{"compound": "Ga3Sb2N", "space_group": "Cmc21", "method": "PET-OMAD-S (machine-learned potential)", "atomic volume [Å3/atom]": 21}
{"compound": "Cd2Zn2SSe3", "space_group": "R3m", "method": "Stillinger-Weber (force field)", "G_VRH [GPa]": 32.63, "isotropic Young's modulus in the Voigt–Reuss–Hill (VRH) scheme [GPa]": 83.77, "C11 [GPa]": 115.3, "C12 [GPa]": 45.25, "C13 [GPa]": 37.78, "C33 [GPa]": 109.3}
{"compound": "SrScZn4", "space_group": "Pmmm", "system": "on the lattice of CaScZn4", "method": "GGA-PBEsol", "density of states within about 0.2 eV of the Fermi energy [states/eV per atom]": 0.565}
{"compound": "intermetallic Hf2Pt2ZnHg", "space_group": "P-1", "method": "r²SCAN", "calculated band gap Eg [eV]": 0.0}
{"compound": "silver boride (Ag2B)", "space_group": "Immm", "method": "PET-MAD-S 1.6 (machine-learned potential)", "E_form [eV atom⁻¹]": 0.8}
{"compound": "BiNbO4", "space_group": "Cmc21", "method": "HSE06", "calculated band gap Eg [eV]": 3.6, "expt.": "BiNbO4 (phase not stated): band gap = 3.5 eV"}
{"compound": "CuGeNO", "space_group": "Pmc2_1", "method": "r²SCAN", "remark": "doubtful", "harmonic mean of the directional hole effective masses [m_0]": 1.112}
{"compound": "yttrium indium gallium nitride (Y2In2GaN5)", "space_group": "R-3m", "method": "PET-OMAD-S (machine-learned potential)", "remark": "without LO-TO splitting", "highest optical phonon frequency at Γ [cm⁻¹]": 570}
{"compound": "intermetallic Rh3NiGa2", "space_group": "Cmmm", "method": "GGA-PBEsol", "wavenumber of the lowest-lying optical phonon at the Brillouin zone centre (negative if imaginary) [cm⁻¹]": 71.40}
{"compound": "ilmenite-type manganese metastannate", "space_group": "R-3", "method": "r²SCAN", "remark": "not the ground state", "atomic volume [Å3/atom]": 12, "expt.": "volume = 12.02 Å³/atom (diffraction)"}
{"compound": "W2IrNi", "space_group": "Pmm2", "system": "-1.5% uniaxial strain along [100]", "method": "GGA-PBEsol", "calculated band gap Eg [eV]": 0.0}
{"compound": "intermetallic Ta4Mo", "space_group": "R-3m", "system": "+2.25% uniaxial deformation along [11-20], cell otherwise fixed", "method": "SevenNet-l3i5 (machine-learned potential)", "remark": "without LO-TO splitting", "highest optical phonon frequency at Γ [cm⁻¹]": 162}